In the lab, O2Sn (tetragonal, P42/mnm) shows a formation enthalpy of -580.7 kJ/mol (298 K). Within r2SCAN, O$_2$Sn [Pnma, No. 62] is found to have a ΔH$_f$ of -1.77 eV atom⁻¹.
Within PBEsol, Mg$_5$Si$_3$ [I4/mcm, No. 140] is found to have a ΔH$_f$ of -0.08 eV atom⁻¹.
LiO$_4$TaZn [Imma, No. 74] was studied in r2SCANh, where its ΔH$_f$ equals -2.50 eV atom⁻¹.
Within rev-vdW-DF2, HfSe [R-3m, No. 166] is found to have a ΔH$_f$ of -0.79 eV atom⁻¹.
Within r2SCAN, Cu3Au-type Ir$_3$Zr is found to have a ΔH$_f$ of -0.80 eV atom⁻¹.
Hf2Ti3GeO12 [Pc] was studied in r2SCAN, where its ΔH$_f$ equals -3.22 eV atom⁻¹.
Within r2SCAN+U, KNi2CoO6 [C2/c] is found to have a ΔH$_f$ of -1.16 eV atom⁻¹.
GeNi$_4$Si$_7$ [P-43m, No. 215] was studied in r2SCAN, where its ΔH$_f$ equals -0.31 eV atom⁻¹.
Within r2SCANh, Ge$_3$O$_8$Si [P2$_1$/c, No. 14] is found to have a ΔH$_f$ of -2.09 eV atom⁻¹.
Within r2SCAN+U, Cr$_2$NiO$_7$ [P-1, No. 2] is found to have a ΔH$_f$ of -1.53 eV atom⁻¹.
Tl3TaS2 [P-6m2] was studied in r2SCAN+rVV10, where its ΔH$_f$ equals -0.66 eV atom⁻¹.
Within r2SCAN, Al$_2$O$_6$Te [Pbcn, No. 60] is found to have a ΔH$_f$ of -2.35 eV atom⁻¹.
Within PBEsol, NZr$_2$ [I4$_1$/amd, No. 141] is found to have a ΔH$_f$ of -1.38 eV atom⁻¹.
Within r2SCAN, BeGa$_2$N$_4$Th [P3$_1$21, No. 152] is found to have a ΔH$_f$ of -0.89 eV atom⁻¹.
Ga$_2$Se$_3$Sn [P6$_3$mc, No. 186] was studied in r2SCAN+rVV10, where its ΔH$_f$ equals -0.57 eV atom⁻¹.
Within r2SCAN+rVV10, Be$_2$CsI$_6$Li [P1, No. 1] is found to have a ΔH$_f$ of -1.04 eV atom⁻¹.
Within r2SCAN, Al$_2$O$_4$RbTl [R3, No. 146] is found to have a ΔH$_f$ of -2.55 eV atom⁻¹.
Measurements on PbTe (Fm-3m) find a formation enthalpy of -69.5 kJ/mol. PbTe [Cmcm, No. 63] was studied in rev-vdW-DF2, where its ΔH$_f$ equals -0.34 eV atom⁻¹.
BaCaNb$_2$O$_6$ [R32, No. 155] was studied in r2SCAN, where its ΔH$_f$ equals -3.04 eV atom⁻¹.
Within r2SCAN, TlBa6Zr6SbO21 [R-3] is found to have a ΔH$_f$ of -3.29 eV atom⁻¹.
When CdSe (hexagonal, P63mc) is measured, the formation enthalpy is -144.8 kJ/mol (298 K). Within HSE06, CdSe [P4$_2$/mnm, No. 136] is found to have a ΔH$_f$ of -0.73 eV atom⁻¹.
When Bi2O6W (Pca21) is measured, the formation enthalpy is -1441 kJ/mol (oxide-melt solution calorimetry). Bi$_2$O$_6$W [Pbcn, No. 60] was studied in r2SCAN, where its ΔH$_f$ equals -1.80 eV atom⁻¹.
Within r2SCAN+rVV10, AuSnTe [P2$_1$3, No. 198] is found to have a ΔH$_f$ of -0.20 eV atom⁻¹.
Be$_2$N$_4$SiW [R3m, No. 160] was studied in r2SCAN, where its ΔH$_f$ equals -1.03 eV atom⁻¹.